Computed values

tetragonal Al2GaN3(100) surface (I-4m2), film thickness 7.8 Å
functional: GGA-PBEsol
valence band maximum below the vacuum level: 5.6 eV

rhombohedral ordered Sn0.25Ge0.75Te (R3m), neutral Ge vacancy defect (v_Ge), 32-atom cell, μ_i = μ_i(pure element)
functional: HSE06
remark: doubtful: it includes the strain energy of another functional's geometry
energy of formation: 0.5 eV

orthorhombic In2IrCa(001) surface (Cmcm), film thickness 8.0 Å
functional: HSE06
WF: 3.7 eV

monoclinic Na3KCs2I6 (Cm)
functional: HSE06
computed VBM–CBM gap: 4.5 eV

In5N2As2Sb (Cm), neutral N vacancy (site 1 of 2), 30-atom cell, from the pure elements
functional: PET-MAD-S 1.6 (machine-learned potential)
energy of formation: 0.8 eV

orthorhombic PdHfSi (Pnma), neutral Pd self-interstitial (Pd_i), 24-atom cell, μ_i = μ_i(pure element)
functional: SevenNet-l3i5 (machine-learned potential)
energy of formation: 3.1 eV

orthorhombic AgS2 (Fmmm), two-dimensional (2D) nanosheet, 2-layer slab
functional: r²SCAN+D3(BJ)
valence band maximum below the vacuum level: 5.5 eV

orthorhombic SnInCu2(001) surface (Pmmn), film thickness 14.2 Å
functional: HSE06
WF: 3.8 eV

tetragonal RhCs2F4Cl2 (I4/mmm)
functional: GGA-PBEsol
largest local magnetic moment (spin contribution): 0.600 μ_B

tetragonal VGa2PO8 (P-4)
functional: SG4
electron effective mass: 2.80 mₑ

rhombohedral CuScO2, As substituting for O (As_O), with 7.14% arsenic
functional: LC-ωPBE
remark: doubtful
computed largest energy gap near the Fermi level: 5.462 eV
experiment: undoped CuScO2 (3-layer polytype, R-3m): optical gap = 3.88 eV (powder, UV-vis absorption spectra)

hexagonal Pt3Ru3MoTa (P-6m2), Pd substituting for Pt (Pd_Pt), sublattice concentration 1/9
functional: LDA
density of states N(E) averaged over approximately E_F ± 0.4 eV: 0.645 states/eV per atom

monoclinic NiIrCa (C2/m), neutral Ca vacancy defect (v_Ca), 36-atom simulation cell
functional: r²SCAN
density of states N(E) averaged over approximately E_F ± 0.4 eV: 0.738 states/eV per atom

tetragonal AlTlAg2S4 (I-4)
functional: HSE06
remark: doubtful
computed largest energy gap near the Fermi level: 1.574 eV

tetragonal Cu6PdPt (P4/mmm), neutral Cu antisite on the Pd site (Cu_Pd), 32-atom simulation cell
functional: r²SCAN+SOC
density of states N(E) averaged over approximately E_F ± 0.4 eV: 0.368 states/eV per atom

orthorhombic OsPuB4 (Cmmm)
functional: GGA-PBEsol
remark: not the ground state
density of states N(E) averaged over approximately E_F ± 0.4 eV: 0.851 states/eV per atom
spin polarisation near the Fermi level: 71.48 %
largest local magnetic moment (spin contribution): 4.122 μ_B

cubic Cu3Ti5 (Im-3m)
functional: HSE06
computed VBM–CBM gap: 0.0 eV

FeB-type CuY, neutral Cu self-interstitial (Cu_i), copper-rich, 32 atoms/cell
functional: optB88-vdW
remark: doubtful: it includes the strain energy of another functional's geometry
energy of formation: 0.9 eV

Zr4FeNiAs2 (Pm)
functional: PET-OMat-S (machine-learned potential)
volume: 18 Å^3/atom

orthorhombic MoTa2Ti(010) surface (Immm), film thickness 4.6 Å
functional: r²SCAN
specific surface energy: 2.5 J/m²

tetragonal Ag4Au5Ge (P4/mmm)
functional: r²SCAN
volume: 18 Å^3/atom

hexagonal Cd3SeTe2 (P63mc)
functional: HSE06
computed largest energy gap near the Fermi level: 1.144 eV
computed E_LUMO − E_HOMO: 1.144 eV

In3As2P (Cmc21)
functional: GFN1-xTB (tight binding)
longitudinal wave velocity of the polycrystalline aggregate: 3.909 km s⁻¹
transverse acoustic velocity v_T in polycrystalline form: 1.806 km s⁻¹
Debye characteristic temperature from elastic data: 200.6 K

BaO2F (R3m), neutral F interstitial, 32-atom cell, from the pure elements
functional: GGA-PBEsol
energy of formation: -2.0 eV